DFT results

formula; space group; method; result; measured
ordered In0.75Al0.25Sb; Pmm2; r2SCAN+D3(BJ); "shear modulus (VRH average) 25.44 GPa; polycrystalline Young's modulus (Hill) 65.07 GPa; ν_VRH 0.279; hardness (Vickers, empirical estimate) 3.841 GPa; longitudinal acoustic velocity (polycrystalline average) 3.917 km s⁻¹"; -
ordered Zr0.25Ti0.75Si; Pm; LDA; V/N 15.0 Å3/atom; -
TaNbO5; P2/m; MS2; hole effective mass (harmonic mean over directions) 1.800 m_0; -
Fe; Fm-3m; MACE-MPA-0 (machine-learned potential); "shear modulus (VRH average) 75.61 GPa; polycrystalline Young's modulus (Hill) 162.4 GPa; elastic constant C11 113.8 GPa; elastic constant C12 38.33 GPa; elastic constant C44 120.0 GPa; ν_VRH 0.074"; "Fe (Im-3m): Young's modulus 212 GPa (polycrystal, 293 K, flexural resonance); Fe (bcc, Im-3m): Poisson's ratio 0.291; Fe (α, bcc, Im-3m): shear modulus 84 GPa"